Compound; Space group; System; Method; Lattice constant a [angstrom]; c [angstrom]; Volumetric mass density [g/cm³]; Average nearest-neighbour interatomic distance [angstrom]; Shortest Sc–neighbor distance in the first coordination shell [angstrom]; Largest Sc–ligand distance in the first coordination shell [angstrom]; experiment
cesium lithium scandium chloride (Cs2LiScCl6); R-3m, No. 166; under biaxial strain of +3.6% in the (10-10) plane; PBEsol; 7.161; 36.85; 3.143; 2.704; 2.474; 2.494; unstrained Cs2LiScCl6 (R-3m): a = 7.296, c = 35.989 Å (diffraction)